DFT-PBE run on trigonal GeSi5 (P3m1) finished: average volume per atom = 20.9 Å^3/atom
MACE-MPA-0 (machine-learned potential) run on tetragonal intermetallic Co2Cu (I4/mmm) finished: average volume per atom = 11.3 Å^3/atom
optB88-vdW run on orthorhombic yttrium aluminum nitride Y2AlN3 (Immm) finished: average volume per atom = 12.9 Å^3/atom
DFT-PBE run on orthorhombic hafnium cobalt platinum silicide Hf2CoPt2Si4 (Imm2) finished: average volume per atom = 17.1 Å^3/atom
DFT (LDA) run on FeSi-type OsSi (P213) finished: average volume per atom = 13.2 Å^3/atom [expt.: volume = 13.22 Å³/atom (diffraction)]
PET-OMAD-S (machine-learned potential) run on orthorhombic intermetallic NbWMo5 (Fmm2), -0.8% [001] uniaxial strain finished: average volume per atom = 15.6 Å^3/atom
SCAN run on α-titanium (P63/mmc) finished: average volume per atom = 17.2 Å^3/atom [expt.: volume = 17.64 Å³/atom (diffraction)]
WC run on Hf4Sn2CN (P-3m1) finished: average volume per atom = 16.8 Å^3/atom